Simulation summary

[MS-B86bl] Cl6MgMn2 (space group C2/m) (remark: not the ground state): largest local spin magnetic moment μ_spin = 4.533 Bohr magnetons
[PET-OMat-S (machine-learned potential)] Se5Ti3 (space group C2/c), +3.6% uniaxial deformation along [010], cell otherwise fixed: E_strain = 9.221 meV/atom, stress along the uniaxial loading direction (positive for tension) = 3.856 GPa
[r²SCAN] strontium arsenide (space group Fdd2): V/N = 37 Å³/atom
[rMS-RPBEl] rhombohedral Ba2BiO6Sb: formation energy per atom = -1.9 eV per atom
[M11] hexagonal strontium nickelate: theoretical band gap = 8.2 eV
[r2SCAN+D3(BJ)] C6H8N2O2 (space group P21/c), at 8 GPa: V/N = 7 Å³/atom [experiment: C6H8N2O2 (P21/c) at ambient pressure: volume 8.64 Å³/atom (173 K, diffraction)]
[PET-OMat-S (machine-learned potential)] ZrIrCo4 (space group F-43m) (remark: without LO-TO splitting): highest phonon wavenumber at q = 0 (without LO–TO splitting) = 333 1/cm
[rMS-RPBEl] CuGa2Te4 (space group I-42m), I-42m symmetry prior to optimization: V/N = 30 Å³/atom
[r²SCAN] Cu2NiSn (space group P4/nmm), lattice fixed to that of Ag2NiSn: D(E) averaged from about 0.2 eV below to about 0.2 eV above EF = 0.521 states/eV per atom
[HSE] Fe6GaMg (space group P4/mmm) (remark: doubtful: it relaxed to a cell whose proportions differ from the given one's by over 8%): formation energy per atom = 0.0 eV per atom
[N12] BiEu2Sb2 (space group Immm), under 1 GPa: magnetic moment = 2.7 Bohr magnetons per atom
[rev-vdW-DF2] Ga7InSe6Te2 (space group P3m1), biaxial ε∥ = +2.4%, (0001) plane: E_strain = 7.994 meV/atom, average in-plane normal stress (+ tensile, − compressive) = 1.925 GPa